rocksalt sodium chloride [Fm-3m], ε_[111] = -3%, uniaxial by PBE+D3 -> volume per atom 22 Å³ per atom; vs observed: unstrained NaCl (Fm-3m): volume = 21.99 Å³/atom (293 K, diffraction)
orthorhombic CuMgH₃F [Amm2] by GGA-PBEsol -> volume per atom 10 Å³ per atom
ScVF6 [P-31m] by vdW-DF-cx -> volume per atom 15 Å³ per atom
trigonal Al₂GaSb₃ [P3m1] by revPBE+D3(BJ) -> volume per atom 28 Å³ per atom
PbSiCSn [Pmm2], +2% uniaxial strain along [010] by rev-vdW-DF2 -> volume per atom 23 Å³ per atom
tetragonal RuHfSr₂O₆ [I4/m] by SevenNet-l3i5 (machine-learned potential) -> volume per atom 13 Å³ per atom
tetragonal TiHfSr₂O₆ [I4/m], biaxially strained by +1.6% in the (110) plane by PET-MAD-S 1.6 (machine-learned potential) -> volume per atom 13 Å³ per atom
hexagonal Ta₂VN₃ [P-6m2] by rSCAN -> volume per atom 10 Å³ per atom
orthorhombic MoWTa₂Si₈ [Cmm2] by GGA-PBE -> volume per atom 14 Å³ per atom
monoclinic Al₅Co [P2/m], biaxially strained by -1% in the (001) plane by PET-OMat-S (machine-learned potential) -> volume per atom 15 Å³ per atom
AgSn [Pmmn] by GGA-PBE -> volume per atom 23 Å³ per atom
orthorhombic Al₄MoNb [F222], at 10 GPa by MACE-MPA-0 (machine-learned potential) -> volume per atom 15 Å³ per atom
MnP-type nickel monosilicide [Pnma], biaxially strained by +2% in the (001) plane by GFN1-xTB (tight binding) (remark: doubtful: it relaxed to a cell whose proportions differ from the given one's by over 8%) -> volume per atom 14 Å³ per atom; vs observed: unstrained NiSi (Pnma): volume = 12.09 Å³/atom (diffraction)
Ga6PAs2Sb3 [Pm] by PET-OMat-S (machine-learned potential) -> volume per atom 26 Å³ per atom
rhombohedral FeLiC₂O₆ [R32] by GGA-PBE -> volume per atom 10 Å³ per atom
AlBP2 [P3m1] by PET-MAD-S 1.6 (machine-learned potential) -> volume per atom 16 Å³ per atom
hexagonal PbTaSe₂ [P-6m2] by PET-MAD-S 1.6 (machine-learned potential) -> volume per atom 25 Å³ per atom; vs observed: volume = 23.96 Å³/atom (diffraction)
Ti5HfCN5 [Cm] by GGA-PBE -> volume per atom 10 Å³ per atom
rhombohedral GaScN₂ [R-3m], biaxially strained by +0.5% in the (0001) plane by GGA-PBE -> volume per atom 11 Å³ per atom
tetragonal Zn₄RbAs₃ [P4/mmm], biaxially strained by +1.5% in the (001) plane by PET-OMat-S (machine-learned potential) -> volume per atom 24 Å³ per atom; vs observed: unstrained Zn4RbAs3 (P4/mmm): volume = 22.52 Å³/atom (200 K, diffraction)
cubic InLi [Pm-3m] by GGA-PBEsol -> volume per atom 19 Å³ per atom; vs observed: InLi (Fd-3m): volume = 19.53 Å³/atom (diffraction)
In2AlSb3 [I-4m2] by PET-OMAD-S (machine-learned potential) -> volume per atom 33 Å³ per atom
bcc aluminum by GGA-PBE -> volume per atom 17 Å³ per atom; vs observed: Al (Fm-3m): volume = 16.60 Å³/atom (diffraction)
B2 AuTi [Pm-3m] by PW91 -> volume per atom 18 Å³ per atom; vs observed: volume = 17.23 Å³/atom (diffraction)